DFT results

compound & space group & system & measured & method & remark & result \\
\hline
MoSnTe4 & P3m1 & - & - & DFT-r2SCAN & - & density of states within about 0.2 eV of the Fermi level 0.714 states/eV per atom \\
ordered Ga$_{0.75}$Al$_{0.25}$N & Cm & on the lattice of In3AlN4 & - & optB88-vdW & - & mean electron effective mass 0.06 electron masses \\
ordered Ga$_{0.5}$Al$_{0.5}$N & P3m1 & -1.5% biaxial strain in the (11-20) plane & - & PET-OMat-S (machine-learned potential) & - & energy relative to the unstrained cell 6.177 meV/atom; mean in-plane stress, positive in tension -5.853 GPa \\
Sr$_3$HfTiO$_7$ & I4mm & +2.4% uniaxial strain along [100] & - & DFT-PBEsol & - & lattice constant c 20.33 Å; density 5.998 g/cm³; mean distance to the nearest neighbour 2.123 Å; shortest distance from Ti to its first shell of neighbours 1.905 Å; longest distance from Ti to its first shell of neighbours 2.052 Å; mean transverse strain -0.463 % \\
ordered Na$_{0.5}$Li$_{0.5}$TaO$_3$ & R3 & - & - & DFT-PBEsol & - & calculated smallest direct gap 3.325 eV \\
Al3V2As3 & R32 & no spin & - & DFT-PBE & - & calculated band gap 0.00 eV \\
MgF2 & Pa-3 & at 20 GPa & MgF2 (P42/mnm) at ambient pressure: volume = 10.87 Å³/atom (diffraction) & SevenNet-0 (machine-learned potential) & - & volume 9.0 Å³ per atom \\
Al3PAsSb & P3m1 & - & - & PET-OMat-S (machine-learned potential) & without LO-TO splitting & highest zone-center phonon frequency 409 cm⁻¹ \\
Ag$_3$GaO$_3$ & R32 & - & - & SevenNet-0 (machine-learned potential) & - & volume 15.3 Å³ per atom \\
SiC$_7$ & P$\bar{4}$3m & +2.4% biaxial strain in the (001) plane, other dimensions held & - & MEAM (force field) & without LO-TO splitting & highest zone-center phonon frequency 1057 cm⁻¹ \\
δ-WN & P-6m2 & - & - & DFT (LDA) & - & lowest optical phonon at the zone centre (negative if imaginary) 502.9 cm⁻¹ \\
Co5SbO12 & C2/m & - & - & DFT (LDA) & - & density of states within about 0.4 eV of the Fermi level 0.710 states/eV per atom; spin polarisation near the Fermi level -48.68 %; largest spin moment on one atom 0.525 μB \\
MgPbO$_2$ & P4/nmm & - & - & rev-vdW-DF2 & - & formation energy -1.87 eV per atom \\
ordered PbSn$_{0.5}$Ge$_{0.5}$S$_2$ & - & 2D sheet & - & PET-OMat-S (machine-learned potential) & - & formation energy -0.41 eV per atom \\
LaY & R3m & -1.5% biaxial strain in the (0001) plane & - & PET-OMAD-S (machine-learned potential) & - & volume 32.1 Å³ per atom \\
TiPtNi2Si4 & Pm & +0.8% biaxial strain in the (001) plane & - & DFT-PBE & - & density of states within about 0.2 eV of the Fermi level 0.347 states/eV per atom; energy relative to the unstrained cell 0.998 meV/atom; mean in-plane stress, positive in tension 1.370 GPa \\
MgSiO$_3$ & R32 & -2.4% uniaxial strain along [1-100] & unstrained MgSiO3 (enstatite, Pbca): density = 3.21 g/cm³ (theoretical density) & DFT-PBE & - & lattice constant a 4.818 Å; lattice constant c 12.95 Å; density 3.780 g/cm³; mean distance to the nearest neighbour 1.840 Å; shortest distance from Si to its first shell of neighbours 1.796 Å; longest distance from Si to its first shell of neighbours 1.844 Å \\
AlB5N6 & P-6m2 & at 1 GPa & - & HSE06@PBE & - & calculated band gap 5.13 eV \\
ordered Ge$_{0.875}$Si$_{0.125}$C & P3m1 & -1.6% biaxial strain in the (0001) plane & - & rev-vdW-DF2 & - & lattice constant a 2.942 Å; lattice constant c 26.77 Å; density 5.236 g/cm³; mean distance to the nearest neighbour 1.876 Å; shortest distance from Si to its first shell of neighbours 1.814 Å; longest distance from Si to its first shell of neighbours 1.915 Å \\
BiSb$_3$S$_6$ & - & 2D sheet, +2% uniaxial strain in its plane, at right angles to a shortest lattice vector, other dimensions held & - & DFT (LDA) & doubtful & electron affinity 3.89 eV \\
CrVS4 & P-6m2 & -0.75% biaxial strain in the (0001) plane & - & PBE+D3(BJ) & - & strain normal to the (0001) plane 0.320 % \\
InTe & P63/mmc & - & InTe (Fm-3m): volume = 29.22 Å³/atom (diffraction) & PBE+D3(BJ) & - & volume 35.0 Å³ per atom \\
ordered HgTe$_{0.5}$S$_{0.5}$ & P4/mmm & - & - & DFT-PBE & - & volume 25.9 Å³ per atom \\
TaNbO$_5$ & Pm & -2.25% uniaxial strain along [100] & - & DFT-PBE & - & lattice constant a 3.779 Å; lattice constant b 3.887 Å; lattice constant c 6.914 Å; density 6.004 g/cm³; mean distance to the nearest neighbour 1.932 Å; shortest distance from O to its first shell of neighbours 1.880 Å \\
Zn$_2$MnAs$_2$O$_9$ & I4cm & - & - & PBE+U & - & calculated gap between filled and empty bands at the mesh's k-points, which can be wider than the band gap (0 if under 0.1 eV) 0.00 eV \\
SnSi3O8 & C2/m & - & - & MACE-MPA-0 (machine-learned potential) & - & volume 9.1 Å³ per atom \\
Ag$_5$Pb$_2$O$_6$ & P$\bar{3}$1m & -3.6% uniaxial strain along [0001] & - & DFT-PBE & - & mean transverse strain 1.485 % \\
CaVAsO6 & Cm & -0.5% biaxial strain in the (001) plane & - & DFT-HSE06 & - & calculated band gap 3.87 eV \\
ordered AlAs$_{0.875}$Sb$_{0.125}$ & Pm & +2% biaxial strain in the (001) plane & - & DFT-PBEsol & doubtful & mean electronic relative permittivity 10.12; long-wavelength refractive index (mean over directions) 3.181 \\
WO$_2$ & - & 2D sheet & - & DFT-PBEsol & - & lowest optical phonon at the zone centre (negative if imaginary) 490.4 cm⁻¹ \\
Zn$_2$HfSiO$_6$ & R3 & - & - & PBE0@PBE & - & calculated band gap 6.18 eV \\
InLiO & P4/mmm & - & - & DFT-PBE & - & volume 13.9 Å³ per atom \\